Computed values

AM05 gives rock-salt cadmium monoxide (001) (21.5 Å thick) a work function of 4.98 eV. PBEsol predicts that Al2AsSb (P3m1) has a volume of 26.0 Å³ per atom. SevenNet-l3i5 (machine-learned potential) predicts that hexagonal tantalum(IV) selenide (P63/mmc, no. 194) (remark: doubtful: it includes the strain energy of another functional's geometry) has a formation energy of -0.79 eV per atom. PBEsol+D3(BJ) predicts that monoclinic Ag2CuSn (010) (P21/m, no. 11) (7.0 Å thick) has a computed band gap of 0.00 eV. r2SCAN predicts that orthorhombic TaNbAsP (010) (Imm2, no. 44) (8.5 Å thick) has a work function of 4.72 eV. r2SCAN predicts that rhombohedral ordered Mg0.75Zn0.25O (11-20) (R-3m, no. 166) (7.5 Å thick) (remark: doubtful: it includes the strain energy of another functional's geometry) has a surface energy of 2.28 J/m². HSE06 predicts that wurtzite aluminum monophosphide (11-20) (P63mc, no. 186) (3.9 Å thick) has an ionization potential of 6.50 eV. In experiments on AlN (phase not stated), the electron affinity is 1.9 eV (clean surface, approximate). PBEsol predicts that cubic aluminium nitride (110) (F-43m, no. 216) (4.6 Å thick) has an electron affinity of 3.62 eV. LDA predicts that trigonal ordered SbTe0.5Se0.5 (P3m1, no. 156) (remark: doubtful) has a computed gap between filled and empty levels of 0.201 eV. LDA gives N_{S} (site 1 of 4) in monoclinic HgMg4ZnS4Se2 (Cm, no. 8) (1/8 substitution) (remark: doubtful: it includes the strain energy of another functional's geometry) a substitution energy of 2.74 eV. In the lab, bulk Li2ZrO3 (C2/c) shows a smallest direct gap of 5.5 eV (powder, UV-vis diffuse reflectance). PBEsol gives monoclinic lithium zirconium oxide (010) (C2/c, no. 15) (13.6 Å thick) a computed band gap of 2.79 eV. MACE-MPA-0 (machine-learned potential) gives V_{Ga}^{×} in orthorhombic InAlGaN3 (Pmm2, no. 25) (supercell size: 24 atoms, reference: pure elements) a formation energy of 7.30 eV. vdW-DF-cx predicts that V_{S}^{×} (site 1 of 6) in a sheet of arsenious sulfide (S-rich limit, 20-atom supercell) (remark: doubtful: it includes the strain energy of another functional's geometry) has a formation energy of 0.47 eV. GFN1-xTB (tight binding) gives an isolated sheet of PtSeS a highest zone-centre vibration of the computed cell of 306.0 cm⁻¹. PBEsol gives monoclinic ordered In0.75Ga0.25P (010) (Cm, no. 8) (8.2 Å thick) an electron affinity of 4.02 eV. PET-OMAD-S (machine-learned potential) gives Sr6Ca5La3 (Pm) a formation energy of 0.13 eV per atom. HSEsol predicts that Sn2GeSiO8 (Cmmm) has a computed widest gap near the Fermi level of 3.201 eV and a computed gap between filled and empty levels of 3.201 eV. Measurements on MoSSe (P3m1) find a band gap of 1.96 eV (film, 1 layer, 13 K, scanning tunnelling spectroscopy). optB88-vdW predicts that I_{S} in 2H-MoSSe (P63mc, no. 186) (+1.5% biaxial strain in the (0001) plane, 1/8 doping) has a computed widest gap near the Fermi level of 0.382 eV and a computed gap between filled and empty levels of 0.000 eV. PBE gives the (110) surface of thortveitite-type Cd2As2O7 (C2/m) (16.7 Å film) a surface energy of 0.35 J/m². PBEsol gives hexagonal LaCuGe (11-20) (P63/mmc, no. 194) (4.3 Å thick) (remark: doubtful) a density of states within about 0.2 eV of the Fermi level of 0.313 states/eV per atom. PBE predicts that the (100) surface of CoNi2Si6 (Immm) (7.6 Å film) has a mean distance to the nearest neighbour of 2.328 Å, a distance between the film's outermost nuclei of 5.861 Å and a shortest distance between two atoms of 2.278 Å. PBEsol gives monoclinic Ba2BiTaO6 a shortest distance between two atoms of 1.989 Å. PBEsol predicts that triclinic La2Pt3AuSnSi3 (P1, no. 1) has a formation energy of -0.91 eV per atom. Experiment gives bulk Bi2Te3 (R-3m) a smallest direct gap of 0.18 eV. HSE06 predicts that an isolated sheet of tellurobismuthite (dibismuth tritelluride) (2L) has a computed smallest direct gap of 1.008 eV.